Simulation summary

Task: estimate the DFT-r2SCAN result for triclinic SrS₂O₇ (space group P-1).
Answer: α_e 4.87, polaronic binding energy of a conduction electron 190 meV, polaron mass for electrons 2.3 m₀ and average ħω_LO 36 meV

Task: estimate the DFT-r2SCAN result for alpha-Hf₂O₉P₂ (space group C2/m).
Answer: average on-site force constant of Hf 411 N/m, average on-site force constant of P 1025 N/m and average on-site force constant of O 351 N/m

Q: What does DFT-r2SCAN give for tetragonal Al₃CuAs₂Se₂ (space group P-4m2) (evaluated at temperature T = 600 K)?
A: The a-axis lattice thermal conductivity is 5.4 W/(m·K), the b-axis lattice thermal conductivity is 5.4 W/(m·K) and the κ_L,c is 2.7 W/(m·K).

Q: What does r²SCAN with spin–orbit coupling give for electrons in the conduction band of orthorhombic ZnSiAsP (space group I2₁2₁2₁)?
A: The maximum power factor divided by relaxation time at 300 K with a Seebeck coefficient magnitude of at least 100 μV/K is 7.1 ×10¹⁰ W/(m K² s) and the maximum power factor divided by relaxation time at 900 K with a Seebeck coefficient magnitude of at least 100 μV/K is 48 ×10¹⁰ W/(m K² s).

Q: What does DFT-r2SCAN give for η-Ti₃N₂ (space group R-3m)?
A: The rms Fermi velocity √⟨v_F²⟩ is 0.31 ×10⁶ m/s, the ħω_ln is 36 meV, the coupling-weighted RMS phonon energy is 45 meV, the λ⟨(ħω)²⟩ is 670 meV², the λ-weighted median phonon energy is 34 meV and the energy of the highest-frequency phonon mode is 76 meV.

Q: What does DFT-r2SCAN give for rhombohedral RhScSr₃O₆ (space group R-3c)?
A: The dω_max/dP is 4.7 cm-1/GPa, the Gruneisen parameter of the highest phonon mode is 0.94, the lowest mode Grüneisen constant from 50 cm-1 upwards is 0.67 and the bulk modulus is 124 GPa.

Measurements on WSrO4 (I41/a) find a highest zone-centre phonon of 921 cm⁻¹ (room-temperature Raman scattering).
Q: What does DFT-r2SCAN give for orthorhombic WSrO₄ (space group Cmc2₁) (remark: has imaginary modes; without LO-TO splitting)?
A: The maximum zone-center phonon frequency (no LO-TO splitting) is 885 cm^-1.

Task: estimate the HSE06 with spin–orbit coupling result for electrons in Ag2HgGeS4 (space group I-42m).
Answer: Seebeck coefficient at 600 K and a carrier concentration of 1e+18 cm⁻³ -352 uV/K, Seebeck coefficient at 600 K and a carrier concentration of 1e+19 cm⁻³ -169 uV/K and Seebeck coefficient at 600 K and a carrier concentration of 1e+20 cm⁻³ -55 uV/K

Task: estimate the r²SCAN+rVV10 result for Ca3As4 (space group Fdd2) (remark: without LO-TO splitting).
Answer: maximum zone-center phonon frequency (no LO-TO splitting) 249 cm^-1

Q: What does r²SCAN+rVV10 and r²SCAN give for InAlSb2 (space group P-4m2)?
A: The k²_max (thickness-shear mode) is 0.2 %, the maximum e_31,f is 0.09 C/m² and the (e_31,f²/ε)_max is 0.1 GPa.

Task: estimate the HSE06 with spin–orbit coupling result for holes in Sc2TeS2 (space group Immm).
Answer: Seebeck coefficient at 300 K and a carrier concentration of 1e+18 cm⁻³ 373 uV/K, Seebeck coefficient at 300 K and a carrier concentration of 1e+19 cm⁻³ 187 uV/K, Seebeck coefficient at 300 K and a carrier concentration of 1e+20 cm⁻³ 61 uV/K and Seebeck coefficient at 300 K and a carrier concentration of 1e+21 cm⁻³ 34 uV/K

Task: estimate the r²SCAN with spin–orbit coupling result for Mg2SnSiAs4 (space group I-4).
Answer: Seebeck coefficient along a at zero doping and T = 900 K -356 uV/K and intrinsic S_cc(900 K) -206 uV/K

Q: What does DFT-HSE06 give for electrons in the conduction band of trigonal CsK₂HoP₂O₈ (space group P-3m1)?
A: The Seebeck coefficient at 600 K and a carrier concentration of 1e+18 cm⁻³ is -483 uV/K, the Seebeck coefficient at 600 K and a carrier concentration of 1e+19 cm⁻³ is -288 uV/K and the Seebeck coefficient at 600 K and a carrier concentration of 1e+20 cm⁻³ is -119 uV/K.

Q: What does r²SCAN+U and HSE06 give for CuFeTeO6 (space group P42nm)?
A: The electronic part of the relative permittivity (ε_el) is 7.35, the ε_ion is 9.68, the index of refraction (n) is 2.71, the optical birefringence is 0.259, the sub-bandgap reflectance is 0.213 and the electronic part of the polarisability (α_el) is 15.4 Å³ per formula unit.

Task: estimate the DFT-r2SCAN result for monoclinic Hf₃Mn₂S₈ (space group C2/m) (evaluated at temperature T = 300 K).
Answer: a-axis lattice thermal conductivity of a single 100 nm grain 1.4 W/(m·K), lattice thermal conductivity κ_L of an individual 100 nm crystallite along the b axis 2.3 W/(m·K) and lattice thermal conductivity κ_L of an individual 100 nm crystallite along the c axis 2.4 W/(m·K)

Task: estimate the r²SCAN and r²SCAN+rVV10 result for Ga3AsSe3 (space group Cm).
Answer: n for E ∥ (θ = 48° from z, φ = 0° from x) 2.790, n for E ∥ (θ = 42° from z, φ = 180° from x) 2.815 and refractive index for polarisation parallel to the b-axis 2.851